First-principles data

ScIn2GaO6 (space group R3) by RPBE (remark: doubtful: it includes the strain energy of another functional's geometry) -> formation energy per atom -1.9 eV per atom
InPS4 (space group I-4) by DFT-PBE -> a 5.861 angstrom, c lattice constant 9.145 angstrom, density 2.897 g/cm³, average distance from each atom to its closest neighbor 2.141 angstrom; vs experiment: a = 5.6, c = 9.02 Å (structure determination), density 3.16 g/cm³ (tetragonal)
Cs3KRb2Cl3Br3 (space group Cmm2), +3.6% biaxial strain in the (010) plane, other dimensions held by DFT-r2SCAN (remark: doubtful) -> orientationally averaged effective hole mass (harmonic average) 1.828 m_0
ordered Mg0.5Zn0.5O (space group Cm), biaxial ε_∥ = +1.5%, (001) plane by HSE06@PBE -> theoretical direct band gap 3.630 eV; vs experiment: Mg0.5Zn0.5O (alloy, P63mc): band gap 4.5 eV (film)
Ni5Ge3 (space group C2/c) by LAK -> theoretical energy band gap 0.0 eV
MnBr2 (space group C2/m), biaxial ε_∥ = +1.6%, (001) plane by r2SCAN+rVV10 -> largest single-site spin moment (m_max) 4.509 μ_B, E_strain 2.993 meV/atom, half-trace of the in-plane stress tensor (compression negative) 1.101 GPa; vs experiment: unstrained MnBr2 (CdI2 type, P-3m1): ordered moment 5 μB (for Mn)
SbI3 (space group P63), -3.6% axial strain along [11-20] at fixed cross-section by DFT (LDA) (remark: doubtful) -> electron effective mass 0.47 m_0
L12-ordered CuAu3 by EAM (force field) (remark: without LO-TO splitting) -> maximum zone-center phonon frequency (no LO-TO splitting) 155 cm-1
RuMo3N4 (space group P63mc), at 5 GPa by BLYP -> DOS near E_F (about ±0.4 eV) 0.364 states/eV per atom
LaCu4Ni (space group Cmmm), -3% (001) biaxial strain, out-of-plane dimension fixed by CHGNet 0.3.0 (machine-learned potential) -> E_strain 19.73 meV/atom, half-trace of the in-plane stress tensor (compression negative) -7.394 GPa
Ru4IrNi3 (space group Fmm2) by DFT-r2SCAN -> cell volume per atom 13 A^3/atom
CaFe4Sb12 (space group Im-3) by DFT-PBE -> DOS near E_F (about ±0.4 eV) 0.523 states/eV per atom, spin polarization near the Fermi level -55.25 %, largest single-site spin moment (m_max) 0.516 μ_B